{"compound": "CrBr2", "space_group": "C2/m", "method": "rVV10", "remark": "not the ground state", "lattice constant a [Å]": 7.271, "lattice constant b [Å]": 3.669, "lattice constant c [Å]": 6.127, "density [g/cm³]": 4.322, "mean distance to the nearest neighbour [Å]": 2.556, "β of the conventional cell [°]": 95.27, "lab value": "a = 7.129, b = 3.642, c = 6.258 Å (monoclinic ribbon-chain layered, distorted CdI2-type, single crystal, 300 K, single-crystal XRD, on the paper's own axes), density = 4.236 g/cm³ (monoclinic, 298 K)"}
{"compound": "RuNiGe2", "space_group": "No. 4", "system": "at 4 GPa", "method": "GGA-PBE", "lattice constant a [Å]": 4.727, "lattice constant b [Å]": 4.789, "lattice constant c [Å]": 4.768, "density [g/cm³]": 9.386, "mean distance to the nearest neighbour [Å]": 2.440, "shortest distance from Ru to its first shell of neighbours [Å]": 2.448}
{"compound": "TiGeSi", "space_group": "No. 43", "system": "at 1.5 GPa", "method": "GGA-PBE", "lattice constant a [Å]": 4.916, "lattice constant b [Å]": 8.672, "lattice constant c [Å]": 8.427, "density [g/cm³]": 5.494, "mean distance to the nearest neighbour [Å]": 2.585, "shortest distance from Ti to its first shell of neighbours [Å]": 2.586}
{"compound": "InGa3O6", "space_group": "Cm", "system": "-3% uniaxial strain along [100]", "method": "GGA-PBE", "lattice constant a [Å]": 12.42, "lattice constant b [Å]": 3.205, "lattice constant c [Å]": 6.066, "density [g/cm³]": 5.927, "mean distance to the nearest neighbour [Å]": 1.905, "shortest distance from O to its first shell of neighbours [Å]": 1.845}
{"compound": "ordered W0.75Mo0.25SeTe", "space_group": "No. 6", "system": "+2.4% uniaxial strain along [100]", "method": "rev-vdW-DF2", "lattice constant a [Å]": 6.043, "lattice constant b [Å]": 3.406, "lattice constant c [Å]": 13.73, "density [g/cm³]": 8.668, "mean distance to the nearest neighbour [Å]": 2.613, "shortest distance from Se to its first shell of neighbours [Å]": 2.554}
{"compound": "ordered Zr0.25Ti0.75Si2", "space_group": "No. 38", "method": "r²SCAN", "lattice constant a [Å]": 7.175, "lattice constant b [Å]": 3.574, "lattice constant c [Å]": 13.91, "density [g/cm³]": 4.277, "mean distance to the nearest neighbour [Å]": 2.503}
{"compound": "barium triselenide (BaSe3)", "space_group": "No. 113", "method": "r²SCAN", "lattice constant a [Å]": 7.354, "lattice constant c [Å]": 4.281, "density [g/cm³]": 5.368, "mean distance to the nearest neighbour [Å]": 2.630, "shortest distance from Ba to its first shell of neighbours [Å]": 3.377, "longest distance from Ba to its first shell of neighbours [Å]": 4.281, "lab value": "a = 7.28, c = 4.25 Å (powder, Guinier X-ray diffraction), density = 5.52 g/cm³ (BaS3 type, X-ray powder diffraction)"}
{"compound": "low-temperature Mn4Al11", "method": "GGA-PBE", "lattice constant a [Å]": 5.025, "lattice constant b [Å]": 5.045, "lattice constant c [Å]": 8.769, "density [g/cm³]": 4.073, "mean distance to the nearest neighbour [Å]": 2.454, "shortest distance from Al to its first shell of neighbours [Å]": 2.376, "lab value": "a = 5.088, b = 8.844, c = 5.056 Å (single crystal, 295 K, single-crystal XRD, on the paper's own axes)"}
{"compound": "Cs2CaV4O12", "space_group": "No. 123", "method": "PBE+U", "lattice constant a [Å]": 7.917, "lattice constant c [Å]": 5.623}
{"compound": "ordered Sn0.25Si0.75O2", "space_group": "No. 5", "system": "+3% uniaxial strain along [010]", "method": "GGA-PBEsol", "lattice constant a [Å]": 7.223, "lattice constant b [Å]": 7.391, "lattice constant c [Å]": 7.239, "density [g/cm³]": 2.844, "mean distance to the nearest neighbour [Å]": 1.651, "shortest distance from O to its first shell of neighbours [Å]": 1.617}
{"compound": "w-boron nitride", "system": "-3% uniaxial strain along [11-20]", "method": "GGA-PBEsol", "lattice constant a [Å]": 2.532, "lattice constant c [Å]": 4.211, "density [g/cm³]": 3.588, "mean distance to the nearest neighbour [Å]": 1.536, "shortest distance from N to its first shell of neighbours [Å]": 1.536, "longest distance from N to its first shell of neighbours [Å]": 1.574, "lab value": "unstrained BN (wurtzite, P63mc): a = 2.55 Å (300 K), density = 3.48 g/cm³ (300 K)"}
{"compound": "Ag5FeGe2O8", "space_group": "C2", "method": "PBE+U", "lattice constant a [Å]": 7.901, "lattice constant b [Å]": 8.564, "lattice constant c [Å]": 7.202, "β of the conventional cell [°]": 93.10}
{"compound": "rutile-type calcium bromide", "system": "+2% uniaxial strain along [110]", "method": "GGA-PBEsol", "lattice constant a [Å]": 6.819, "lattice constant c [Å]": 4.283, "density [g/cm³]": 3.334, "mean distance to the nearest neighbour [Å]": 2.870, "shortest distance from Ca to its first shell of neighbours [Å]": 2.859, "longest distance from Ca to its first shell of neighbours [Å]": 2.933, "lab value": "unstrained CaBr2 (Pnnm): density = 3.3 g/cm³ (298 K)"}
{"compound": "scheelite-type AgTcO4", "space_group": "I41/a", "system": "at 3 GPa", "method": "r²SCAN", "lattice constant a [Å]": 5.199, "lattice constant c [Å]": 11.42, "density [g/cm³]": 5.808, "mean distance to the nearest neighbour [Å]": 1.846, "mean distance from the Ag site to its 8 nearest neighbours [Å]": 2.478, "lab value": "AgTcO4 (scheelite, I41/a) at ambient pressure: a = 5.319, c = 11.875 Å (X-ray diffraction)"}
{"compound": "Si2CGe", "space_group": "No. 8", "system": "-1% biaxial strain in the (001) plane", "method": "GGA-PBEsol", "lattice constant a [Å]": 12.80, "lattice constant b [Å]": 3.407, "lattice constant c [Å]": 8.529, "density [g/cm³]": 3.932, "mean distance to the nearest neighbour [Å]": 2.027, "shortest distance from Ge to its first shell of neighbours [Å]": 2.279}
{"compound": "Y3Ru", "space_group": "No. 62", "method": "GGA-PBEsol", "lattice constant a [Å]": 7.229, "lattice constant b [Å]": 9.070, "lattice constant c [Å]": 6.253, "density [g/cm³]": 5.959, "mean distance to the nearest neighbour [Å]": 2.756, "shortest distance from Y to its first shell of neighbours [Å]": 2.695, "lab value": "a = 7.325, b = 9.256, c = 6.337 Å (single crystal, single-crystal X-ray diffraction, on the paper's own axes)"}
{"compound": "ordered Ge0.5Si0.5O2", "space_group": "No. 5", "system": "+2.4% uniaxial strain along [100]", "method": "GGA-PBE", "lattice constant a [Å]": 9.226, "lattice constant b [Å]": 5.095, "lattice constant c [Å]": 8.455, "density [g/cm³]": 2.754, "mean distance to the nearest neighbour [Å]": 1.684, "shortest distance from O to its first shell of neighbours [Å]": 1.624}
{"compound": "Nb2Ti3W3N8", "space_group": "No. 156", "system": "+1% biaxial strain in the (0001) plane", "method": "r²SCAN", "lattice constant a [Å]": 2.922, "lattice constant c [Å]": 22.41, "density [g/cm³]": 9.953, "mean distance to the nearest neighbour [Å]": 2.169, "shortest distance from W to its first shell of neighbours [Å]": 2.143, "longest distance from W to its first shell of neighbours [Å]": 2.194}
{"compound": "manganese selenide (MnSe)", "space_group": "No. 166", "method": "GGA-PBE", "lattice constant a [Å]": 3.823, "lattice constant c [Å]": 9.322, "density [g/cm³]": 5.655, "mean distance to the nearest neighbour [Å]": 2.699, "shortest distance from Se to its first shell of neighbours [Å]": 2.699, "longest distance from Se to its first shell of neighbours [Å]": 2.699, "lab value": "MnSe (cubic, Fm-3m): density = 5.45 g/cm³ (298 K)"}
{"compound": "VPt2Si3", "space_group": "No. 26", "system": "+1% biaxial strain in the (001) plane", "method": "r²SCAN", "lattice constant a [Å]": 3.509, "lattice constant b [Å]": 9.187, "lattice constant c [Å]": 5.394, "density [g/cm³]": 10.03, "mean distance to the nearest neighbour [Å]": 2.437, "shortest distance from Si to its first shell of neighbours [Å]": 2.385}
{"compound": "SnPt2Se6", "space_group": "No. 164", "system": "+2% biaxial strain in the (0001) plane", "method": "r²SCAN+D3(BJ)", "lattice constant a [Å]": 3.833, "lattice constant c [Å]": 16.18, "density [g/cm³]": 7.926, "mean distance to the nearest neighbour [Å]": 2.596, "shortest distance from Se to its first shell of neighbours [Å]": 2.534, "longest distance from Se to its first shell of neighbours [Å]": 2.716}
{"compound": "Ga4N2PAs", "space_group": "No. 156", "system": "+2.25% uniaxial strain along [0001]", "method": "GGA-PBE", "lattice constant a [Å]": 3.579, "lattice constant c [Å]": 12.19, "density [g/cm³]": 5.071, "mean distance to the nearest neighbour [Å]": 2.144, "shortest distance from N to its first shell of neighbours [Å]": 1.996, "longest distance from N to its first shell of neighbours [Å]": 2.142}
{"compound": "Co3Ni2Si10", "space_group": "Immm", "system": "-3% biaxial strain in the (100) plane", "method": "GGA-PBE", "lattice constant a [Å]": 3.882, "lattice constant b [Å]": 5.219, "lattice constant c [Å]": 18.47, "density [g/cm³]": 5.105, "mean distance to the nearest neighbour [Å]": 2.258, "shortest distance from Si to its first shell of neighbours [Å]": 2.240}
{"compound": "ordered In0.25Ga0.75Se", "space_group": "No. 156", "system": "-2.4% uniaxial strain along [11-20]", "method": "PBE+D3(BJ)", "lattice constant a [Å]": 3.827, "lattice constant c [Å]": 16.16, "density [g/cm³]": 5.265, "mean distance to the nearest neighbour [Å]": 2.503, "shortest distance from Ga to its first shell of neighbours [Å]": 2.445, "longest distance from Ga to its first shell of neighbours [Å]": 2.617}
{"compound": "orthorhombic tridymite (SiO2)", "space_group": "C2221", "method": "GGA-PBE", "lattice constant a [Å]": 5.042, "lattice constant b [Å]": 8.898, "lattice constant c [Å]": 8.397, "density [g/cm³]": 2.119, "mean distance to the nearest neighbour [Å]": 1.620, "lab value": "a = 5.034, b = 8.755, c = 8.212 Å (diffraction, on the paper's own axes), density = 2.26 g/cm³ (α-tridymite)"}
{"compound": "TaVSe5", "space_group": "No. 107", "system": "at 3 GPa", "method": "GGA-PBEsol", "lattice constant a [Å]": 6.577, "lattice constant c [Å]": 10.94, "density [g/cm³]": 4.399, "mean distance to the nearest neighbour [Å]": 2.291, "shortest distance from Se to its first shell of neighbours [Å]": 2.222, "longest distance from Se to its first shell of neighbours [Å]": 2.424}
{"compound": "MgZnO2", "space_group": "P4/mmm", "method": "GGA-PBE", "lattice constant a [Å]": 3.040, "lattice constant c [Å]": 4.290, "density [g/cm³]": 5.096, "mean distance to the nearest neighbour [Å]": 2.145}
{"compound": "NbWS4", "space_group": "P-6m2", "method": "PBE+D3(BJ)", "lattice constant a [Å]": 3.224, "lattice constant c [Å]": 11.99, "density [g/cm³]": 6.233, "mean distance to the nearest neighbour [Å]": 2.434, "shortest distance from Nb to its first shell of neighbours [Å]": 2.448, "longest distance from Nb to its first shell of neighbours [Å]": 2.448}
{"compound": "Sc5In2N7", "space_group": "C2/m", "method": "GGA-PBE", "lattice constant a [Å]": 10.71, "lattice constant b [Å]": 3.236, "lattice constant c [Å]": 9.732, "density [g/cm³]": 5.471, "mean distance to the nearest neighbour [Å]": 2.248, "β of the conventional cell [°]": 96.28}
{"compound": "LaBiAl2O6", "space_group": "P42/mcm", "system": "-3% biaxial strain in the (001) plane", "method": "r²SCAN", "lattice constant a [Å]": 5.162, "lattice constant c [Å]": 7.831, "density [g/cm³]": 7.922, "mean distance to the nearest neighbour [Å]": 1.998, "shortest distance from Bi to its first shell of neighbours [Å]": 2.481, "longest distance from Bi to its first shell of neighbours [Å]": 2.888}
{"compound": "Mg2ZnO3", "space_group": "No. 12", "system": "-3% biaxial strain in the (001) plane", "method": "GGA-PBEsol", "lattice constant a [Å]": 9.193, "lattice constant b [Å]": 4.103, "lattice constant c [Å]": 6.078, "density [g/cm³]": 4.917, "mean distance to the nearest neighbour [Å]": 2.051, "shortest distance from Mg to its first shell of neighbours [Å]": 2.049}
{"compound": "BaSrNbTiO6", "space_group": "P4mm", "system": "+2.4% biaxial strain in the (001) plane", "method": "GGA-PBEsol", "lattice constant a [Å]": 4.097, "lattice constant c [Å]": 7.888, "density [g/cm³]": 5.790, "mean distance to the nearest neighbour [Å]": 2.156, "shortest distance from O to its first shell of neighbours [Å]": 1.932, "longest distance from O to its first shell of neighbours [Å]": 2.049}